Computed values

Compound  Space group  System  Method  Remark  Result  measured
AuNiHfSi2  I-4m2  -  PET-OMat-S (machine-learned potential)  -  volume 15.3 A^3/atom  -
Sn2Cd2Ir  Aea2  1 + 1 superlattice  WC  -  average DOS within approximately ±0.4 eV of the Fermi level 0.520 states/eV per atom  -
rock-salt indium monoselenide  Fm-3m  -  MACE-MPA-0 (machine-learned potential)  -  ΔEf -0.45 eV per atom  InSe (phase not stated): formation enthalpy -120 kJ/mol
MnMoVGe  F-43m  -  DFT-PBEsol  not the ground state; doubtful  magnetic moment 0.24 μB/atom  -
CoIrWMo  P4/mmm  1 + 1 superlattice  DFT (r2SCAN)  -  average DOS within approximately ±0.4 eV of the Fermi level 0.583 states/eV per atom  -
NbVCr4  F-43m  1 + 1 superlattice  DFT (LDA)  -  volume 12.5 A^3/atom  -
InTlCu2Se4  I-4  1 + 1 superlattice  PET-OMat-S (machine-learned potential)  -  θD^el 199.2 K  -
ordered Cd0.5Zn0.25Hg0.25S  Pc  2 + 2 superlattice  DFT (LDA)  -  volume 22.8 A^3/atom  -
Tl2PbCaSe2Br2  R3m  1 + 1 superlattice  rev-vdW-DF2  -  average electron effective mass 0.53 m_0  -
AlTiW2Ta4  P4/mmm  2 + 2 superlattice  DFT-PBEsol  -  ΔEf -0.05 eV per atom  -
ZrTa3AlSn  Aem2  1 + 1 superlattice  DFT (LDA)  -  average DOS within approximately ±0.4 eV of the Fermi level 0.657 states/eV per atom  -
ordered In0.5Ga0.5Se  -  nanosheet, two layers, parallel, Se over Se  HSE06+D3(BJ)  -  theoretical direct gap Eg,dir 2.117 eV  -
Ga2InAuLa  Imm2  -  DFT-PBEsol  -  volume 21.6 A^3/atom  -
LaAlTe2  Pm  -  vdW-DF-C09  -  volume 28.8 A^3/atom  -
TiTaSi2  P21/m  4 + 4 superlattice  DFT (r2SCAN)  -  ΔEf -0.62 eV per atom  -
L12 TiPd3  Pm-3m  -  r²SCAN+SOC  doubtful: it includes the strain energy of another functional's geometry  ΔEf -0.66 eV per atom  TiPd3 (P63/mmc): formation enthalpy -260 kJ/mol, or -0.6737 eV/atom (powder, direct synthesis calorimetry)
ordered MgAgAs0.5P0.5  P4mm  1 + 1 superlattice  DFT-PBEsol  -  θD^el 299.6 K  -
AuAg  Pmma  3 + 3 superlattice  MS2  -  theoretical energy gap 0.00 eV  -
Co2FeSi  Fm-3m  -  DFT (r2SCAN)  -  average DOS within approximately ±0.4 eV of the Fermi level 0.299 states/eV per atom; spin polarization ratio near the Fermi energy -4.55 %; maximum local spin moment 3.132 μ_B; M_orb for the most magnetic atomic species 0.035 μ_B  ordered moment 2.6 μB (L2_1 full Heusler, for Fe, 300 K, XMCD at L2)
CaRhSiN  P4/nmm  -  DFT-PBEsol  -  ΔEf -1.13 eV per atom  -
ZrHfN  P2/m  -  r²SCAN+SOC  doubtful: it includes the strain energy of another functional's geometry  ΔEf -1.36 eV per atom  -
Al2NbTi  P4/mmm  1 + 1 superlattice  RPA@r²SCAN  -  ΔEf -0.37 eV per atom  -
YGaSiGe  P4/mmm  2 + 2 superlattice  DFT (r2SCAN)  -  average DOS within approximately ±0.4 eV of the Fermi level 0.391 states/eV per atom  -
Ni2PdFe  P4/mmm  -  MACE-MPA-0 (machine-learned potential)  -  Hill shear modulus 90.37 GPa; E_VRH 233.3 GPa; elastic constant C11 253.5 GPa; elastic constant C12 140.2 GPa; elastic constant C13 149.8 GPa; elastic constant C33 294.4 GPa  -